DFT results

We ran GGA-PBEsol on monoclinic TiB3 in C2/m and found that its volume per atom is 8.3 A^3/atom. We ran OFR2 on NiSn2 in Fm-3m and found that its volume per atom is 19.8 A^3/atom. When monoclinic Li2Ge2AsP in Pm is calculated with GGA-PBEsol, the volume per atom is 18.9 A^3/atom. When cubic Cu3SbS4 in P-43m is calculated with HSE06, the volume per atom is 19.6 A^3/atom. Experiment gives Cu3SbS4 (I-42m) a volume of 19.49 Å³/atom (diffraction). We ran MS0 on Ti6As in P-31m and found that its volume per atom is 18.6 A^3/atom. We ran r²SCAN on Fe7Pd in Im-3m and found that its volume per atom is 12.3 A^3/atom. We ran AM05 on monoclinic Ba2Zn3CdO6 in C2 and found that its volume per atom is 14.0 A^3/atom. We ran PET-OMat-S (machine-learned potential) on rhombohedral CoNi3 in R-3m and found that its volume per atom is 10.8 A^3/atom. We ran mBEEF on tetragonal KMgSb in P4/nmm and found that its volume per atom is 32.0 A^3/atom. As measured, it has a volume of 31.65 Å³/atom (diffraction). When TlGa4AlSb6 in P3m1 is calculated with PET-OMAD-S (machine-learned potential), the volume per atom is 29.9 A^3/atom. When tetragonal NaRbK2OI2 in I4mm is calculated with GGA-PBEsol, the volume per atom is 33.5 A^3/atom. We ran r²SCAN+rVV10 on orthorhombic CrAu5 in Pmmm and found that its volume per atom is 16.9 A^3/atom.